BaAg4Cd(131) surface (space group Cmmm); PBEsol; work function φ 3.36 eV
MoRe (space group Pm-3m); r2SCAN; ρ_calc 15.40 g/cc; E_hull (compound itself excluded from the hull) 91 meV per atom; atomization energy per atom 6.51 eV atom⁻¹; N(E_F) 0.89 per eV per atom
LiMgPt (space group Cmcm); PBEsol; magnetic moment 0.00 Bohr magnetons per atom
LiHf2N3 (space group Immm); r2SCAN; atomic volume 11.3 Å³ per atom
aluminum tetraoxycarbide (Al4CO4) (space group Cmc2_1); r2SCAN; shear modulus G 73 GPa; Young's modulus (Y) 186 GPa
cooperite (platinum monosulfide); r2SCAN with the gap of HSE06, with independent particles; optical constant k of the film at 248 nm 2.31; film n at 248 nm 2.50
MnCd2In4Pb2 (space group P-1); r2SCAN; atomic volume 25.1 Å³ per atom
zincospiroffite (Zn2Te3O8), temperature: 900, bands: hse06, carriers: electrons, doping: 19; phonons at Γ and the response to a field (r2SCAN); static dielectric constant ε_s (AMSET input) 17.0; effective phonon energy for polar optical scattering 52 meV
Zn2BiSb3 (space group P4_1); HSE06; calculated band gap E_g 1.19 eV
HfSn2S4 (space group Pbam), carriers: electrons; HSE06 with spin-orbit coupling where it matters, over all directions; average electron effective mass 0.69 mₑ
CaNb2CN2 (space group P6_3/mmc); PBEsol with the coupling to phonons; electronic specific heat coefficient γ 3.99 mJ/(mol K²)
gadolinium nickelate (GdNiO3) (space group Pnma); r2SCAN+DMFT at 600 K, paramagnetic, with an assumed rate for phonons; ρ(T = 600 K) calculated within DMFT 203 uOhm cm
Na2Zn4W4SiO16F6 (space group C2/m), spin polarization neglected; r2SCANh; formation energy from the elements -2.44 eV atom⁻¹
LuCuO3 (space group Pnma); r2SCAN+U with independent particles and r2SCAN+U's gap, where absorption reaches 1 per μm (remark: by direct transitions alone, 0.05 eV above the indirect gap); absorption onset (α = 1 μm⁻¹) 1.21 eV
ReAlSi(110) surface (space group I4mm); r2SCAN; surface energy per unit area 2.36 J/m^2
Mg3Ni20B6 (space group Fm-3m); PBEsol; magnetic moment 0.00 Bohr magnetons per atom
Ge2Te3 (space group R-3); r2SCAN+D4; magnetic moment 0.00 Bohr magnetons per atom
BaW6Te6(12-30) surface (space group P-6); r2SCAN+rVV10; surface energy per unit area 0.40 J/m^2
bixbyite scandium(III) oxide; r2SCAN0; magnetic moment 0.00 Bohr magnetons per atom
Nd2Zr3O9 (space group P-1); r2SCAN; atomic volume 13.1 Å³ per atom
BaGa2Al2(001) surface (space group I4/mmm); r2SCAN; surface energy per unit area 0.88 J/m^2
AlSiB3N3Te (space group P-3); r2SCAN; magnetic moment 0.00 Bohr magnetons per atom
Zn2GaAl3 (space group P63/mmc); r2SCAN; bandwidth of hyperbolic dispersion 0.00 eV; C* 1; CIE L* 97; a* (CIE 1976 L*a*b*) -1; CIELAB b* 1; lowest principal plasma energy 8.53 eV
germanium monoselenide (GeSe) (space group Cmcm); r2SCAN with spin-orbit coupling; E_inv (r2SCAN, negative for inverted bands) -0.19 eV
KZnGa3P4 (space group R3m); r2SCAN; incompressibility 62 GPa
InWO4 (space group Pnma), no spin; r2SCAN; formation energy from the elements -2.04 eV atom⁻¹
Re3Ru4Pt (space group P-6m2); r2SCAN; ρ_calc 17.07 g/cc; E_hull (compound itself excluded from the hull) 8 meV per atom; atomization energy per atom 6.82 eV atom⁻¹; N(E_F) 0.46 per eV per atom
Tb3Al (space group R-3m); r2SCAN; ρ_calc 7.77 g/cc; N(E_F) 0.89 per eV per atom
Li3Nd2(BO3)3 (space group P2_1/c); r2SCAN+rVV10; atomic volume 10.2 Å³ per atom [experiment: volume 10.29 Å³/atom (diffraction)]
V4P3S (space group Pmm2); r2SCAN; formation energy from the elements -0.97 eV atom⁻¹
MgTa4O11 (space group C2), (11-1) surface; r2SCAN; surface energy per unit area 1.22 J/m^2
Zn13Sb10 (space group C2); r2SCAN; incompressibility 54 GPa